Computed values

At the DFT (LDA) level, RuC (space group Immm, No. 71) (on the lattice of RuB) shows a density of states within about 0.2 eV of the Fermi energy of 0.833 states/eV per atom and a mean magnitude of the group velocity on the Fermi surface of 3.392 10⁵ m/s.
According to DFT (r2SCAN), HfTa2Ge2 (space group P4/mbm) (-1% uniaxial strain along [110]) has a unit cell dimension a of 6.921 angstrom, a lattice parameter c of 3.550 angstrom, a calculated density of 13.39 g/cm³, a mean distance to the closest neighbouring atom of 2.628 angstrom, a shortest Ta–neighbor distance in the first coordination shell of 2.644 angstrom and a longest Ta–neighbour distance in the first coordination sphere of 2.740 angstrom.
At the hybrid DFT (HSE06) level, CrZrSi4C6 (space group Pmm2, No. 25) shows a calculated band-gap energy of 0.0 eV.
At the hybrid DFT (HSE06) level, alpha-UNa2O4 (+4.5% shear strain between [010] and [100]) (remark: doubtful) shows a CBM effective mass of 7.36 mₑ.
According to DFT-PBEsol, Pd3Pt2CoMn2 (space group Amm2, No. 38) (at 10 GPa) has a unit cell dimension a of 3.737 angstrom, a lattice constant b of 7.575 angstrom, a lattice parameter c of 7.478 angstrom, a calculated density of 13.78 g/cm³, a mean distance to the closest neighbouring atom of 2.602 angstrom and a shortest Pd–neighbor distance in the first coordination shell of 2.583 angstrom.
At the DFT (LDA) level, K3AsP2 (space group C2/c) (+0.8% uniaxial strain along [100]) shows a CBM effective mass of 0.90 mₑ.
According to hybrid DFT (HSE06), SrCuSeF (space group P4/nmm) (+1.5% biaxial strain in the (001) plane, other dimensions held) has a calculated band-gap energy of 2.4 eV. When SrCuSeF (P4/nmm) is measured, the optical gap is 2.8 eV (at an unstated temperature, by optical transmission, on a film).
According to hybrid DFT (HSE06), M'-TaYO4 (space group P2/c, No. 13) (+3.6% shear strain between [010] and [001]) has a mean distance to the closest neighbouring atom of 1.970 angstrom, a shortest Ta–neighbor distance in the first coordination shell of 1.863 angstrom and a longest Ta–neighbour distance in the first coordination sphere of 2.212 angstrom.
According to r²SCAN+D3(BJ), 4H-SnS2 (at 4 GPa) has a unit cell dimension a of 3.609 angstrom, a lattice parameter c of 11.12 angstrom, a calculated density of 4.839 g/cm³, a mean distance to the closest neighbouring atom of 2.544 angstrom, a shortest Sn–neighbor distance in the first coordination shell of 2.543 angstrom and a longest Sn–neighbour distance in the first coordination sphere of 2.546 angstrom. Experimentally, SnS2 (berndtite-4H, P63mc) at ambient pressure has a = 3.65, c = 11.8 Å. Experimentally, SnS2 (hexagonal, P-3m1) at ambient pressure has a density of 4.5 g/cm³.
According to DFT-PBEsol, Ag12CuIn3 (space group P4/mmm) (-1.2% uniaxial strain along [110]) has a density of states within about 0.4 eV of the Fermi energy of 0.300 states/eV per atom and a uniaxial stress σ (positive in tension) of -1.467 GPa.
According to PET-OMat-S (machine-learned potential), RbNaBa2P2 (space group P-4m2) has a min. optical phonon freq. at Γ (imag. as negative) of 42.35 cm⁻¹.
At the PBEsol+DMFT level, VCrRbCl6 (space group P-31c, No. 163) (+1.5% biaxial strain in the (0001) plane) shows a largest lasting magnetic moment of any d shell in the paramagnetic regime of 3.005 μB and a largest equal-time local magnetic moment of any d shell of 3.127 μB.
At the SCAN level, FeSbO4 (space group I41md) (no spin) shows a density of states within about 0.4 eV of the Fermi energy of 0.512 states/eV per atom.
According to PBE0, SnCdAg2S4 (space group Ama2, No. 40) (on the lattice of Ag2ZnSnS4) has a calculated band-gap energy of 1.9 eV.
According to DFT-PBEsol, In2CoSc3 (space group P4/mmm, No. 123) (at 15 GPa) has a volume of 17 Å³/atom.
At the DFT (r2SCAN) level, RhSn2 (space group Cmce) (+2% uniaxial strain along [100]) shows a volume of 21 Å³/atom. In experiments on unstrained RhSn2 (I4/mcm), the volume is 19.37 Å³/atom (diffraction).